Q: What does r2SCAN+D3 give for beta-trigermanium tetranitride [P6₃/m, no. 176]?
A: The unit-cell edge length a is 8.023 Å and the unit cell dimension c is 3.074 Å.
As measured, it has a = 8.032, c = 3.078 Å (β).

Task: estimate the HSEsol result for C₂LuNi [Amm2, no. 38].
Answer: average volume per atom 11.2 Å^3/atom

Q: What does vdW-DF3-opt2 give for HgSb4S8 [C2/c]?
A: The calculated VBM–CBM gap is 0.90 eV.
Measurements on it find a band gap of 1.68 eV (powder, diffuse reflectance absorption edge).

Task: estimate the revPBE result for praseodymium hexaboride (PrB₆) [Pm3̄m, no. 221].
Answer: unit-cell edge length a 4.167 Å
Measurements on it find a = 4.121 Å (CaB6 type).

Task: estimate the PBE0 result for tetragonal bismuthyl iodide [P4/nmm, no. 129].
Answer: ΔH_f -0.95 eV per atom

Q: What does vdW-DF2 give for scheelite-type strontium molybdate(VI)?
A: The longitudinal wave velocity v_l is 5.03 km/s, the shear wave velocity is 2.75 km/s and the Θ_D is 364 K.
When it is measured, the longitudinal speed of sound is 5.079 km/s (Hill average from single-crystal elastic constants, ultrasonic pulse), the transverse speed of sound is 2.712 km/s (Hill average from single-crystal elastic constants, ultrasonic pulse) and the Debye temperature is 252 K (scheelite, from elastic constants).

Task: estimate the LAK result for cubic Laves phase Al₂Lu.
Answer: unit-cell edge length a 7.739 Å
Measurements on it find a = 7.742 Å (powder XRD).

Q: What does PBE0 give for barium manganese arsenide (BaMn₂As₂) [I4/mmm, no. 139]?
A: The Θ_D is 257 K.
In the lab, it shows a Debye temperature of 246 K (tetragonal ThCr2Si2-type, calorimetric, low-temperature heat capacity).